Computed values

We ran GGA-PBEsol on Mn<sub>3</sub>Fe<sub>8</sub>Si<sub>5</sub> [Pm-3m, #221] and found that its c<sub>44</sub> is 183.2 GPa, its largest local magnetic moment (spin contribution) is 2.469 μB and its VRH Poisson's ratio is 0.301.
We ran DFT-LDA on a neutral vacancy on the C sublattice (next to 4 Si) in SnSi<sub>4</sub>C [Cm, #8] (36-atom cell, μ<sub>i</sub> = μ<sub>i</sub>(pure element)) (remark: doubtful: it includes the strain energy of another functional's geometry) and found that its formation energy is 0.21 eV.
We ran HSE06 hybrid DFT on the (100) surface of ZrTiO<sub>4</sub> [P-42<sub>1</sub>m, #113] (4.7 Å thin film) and found that its theoretical E<sub>g</sub> is 5.28 eV. Measurements on bulk ZrTiO4 (alloy, Pbcn) find a band gap of 3.65 eV (diffuse reflectance at room temperature).
When Sb-site Sn in Sc<sub>2</sub>AsSb [R-3m, #166] (1 out of 7) is calculated with GGA-PBEsol, the near-Fermi-level density of states (DOS, window half-width ≈ 0.4 eV) is 0.295 states/eV per atom.
We ran GGA-PBEsol on the (110) surface of CaY<sub>2</sub>Ru [P4/mmm, #123] (9.6 Å thin film) and found that its near-Fermi-level density of states (DOS, window half-width ≈ 0.2 eV) is 0.975 states/eV per atom.
We ran GGA-PBEsol on the (110) surface of CoPt<sub>3</sub>Cu<sub>2</sub> [Pmm2, #25] (6.5 Å thin film) and found that its net spin moment is 0.48 μB per atom.
We ran r2SCAN meta-GGA on the (100) surface of Ta<sub>6</sub>Ru<sub>5</sub>Rh [C2/m, #12] (12.5 Å thin film) and found that its surface energy σ is 3.04 J m-2.
When Sn<sub>3</sub>Ge<sub>9</sub>Si<sub>2</sub> [P1, #1] is calculated with DFT-LDA, the theoretical HOMO-LUMO energy gap ΔE<sub>HL</sub> is 0.000 eV.